DFT results

SiGe (Cm), Bi_Ge (site 4 of 5), x_Bi = 6.67% by PBEsol -> cell length a 13.10 Å, lattice constant b 3.945 Å, c lattice constant 9.653 Å, mean dopant-site bond length (CN = 4) 2.688 Å, change in average atomic volume 2.055 %
Bi₂RuFeO₆ (R3), Cd_Ru, 1-in-4 replacement by PBE (remark: not the ground state; doubtful) -> cell length a 5.710 Å, c lattice constant 14.23 Å, mean dopant-site bond length (CN = 6) 2.314 Å, change in average atomic volume 4.372 %
gallium monophosphide (I4̄m2), Ge_Ga, (001)-oriented, in-plane biaxial strain of +1.2%, 1 of 16 sites doped by PBE -> cell length a 3.938 Å, c lattice constant 5.479 Å, mean dopant-site bond length (CN = 4) 2.443 Å, change in average atomic volume 0.502 %
Hf₅Se₆Te₄ (P3m1), In_Hf (site 5 of 5), x_In = 20% by PBE+D3(BJ) -> cell length a 3.775 Å, c lattice constant 32.05 Å, mean dopant-site bond length (CN = 6) 2.928 Å, change in average atomic volume 1.710 %
KCuH₃ (I4/mcm), Ba_K, 1-in-8 replacement by r²SCAN -> cell length a 5.766 Å, c lattice constant 7.071 Å, mean dopant-site bond length (CN = 12) 2.756 Å, change in average atomic volume 0.705 %
CdPtF₆ (R3̄), Sn_Pt, 1-in-4 replacement by PBE -> cell length a 5.355 Å, c lattice constant 14.70 Å, mean dopant-site bond length (CN = 6) 1.992 Å, change in average atomic volume 2.232 %
SnSi₃Ge₄ (Pmm2), As_Ge (next to 2 Si and 2 Sn), x_As = 12.5% by r²SCAN -> cell length a 3.980 Å, lattice constant b 8.225 Å, c lattice constant 5.627 Å, mean dopant-site bond length (CN = 4) 2.558 Å, change in average atomic volume 0.416 %
GeSe2, Sb substituting for Ge in a sheet, 1 in 12 by PBE -> cell length a 3.653 Å, geometric thickness (center to center of the outermost atoms) 3.106 Å, mean dopant-site bond length (CN = 6) 2.710 Å, relative change in area per atom 1.421 %
cuprostibite (dicopper antimonide) by PBE -> cell length a 4.033 Å, c lattice constant 6.153 Å, theoretical density 8.260 g/cm^3, mean distance to the closest neighbouring atom 2.619 Å, minimum interatomic distance 2.593 Å; vs lab value: a = 3.992, c = 6.091 Å (tetragonal), density = 8.42 g/cm³ (cuprostibite, calculated from cell, natural mineral, X-ray)
Hf₂TiN₃ (P2/m), C_N (site 4 of 4), 1-in-12 replacement by PBE -> cell length a 5.481 Å, lattice constant b 3.164 Å, c lattice constant 7.713 Å, mean dopant-site bond length (CN = 6) 2.167 Å, change in average atomic volume 0.662 %
cubic tungstic oxide, N_O, 1-in-24 replacement by PBE -> cell length a 3.829 Å, mean dopant-site bond length (CN = 2) 1.930 Å, change in average atomic volume 0.598 %
Heusler TiFe₂Sn by PBEsol -> cell length a 5.968 Å; vs lab value: a = 6.065 Å (L2_1 full Heusler, 300 K, synchrotron powder XRD)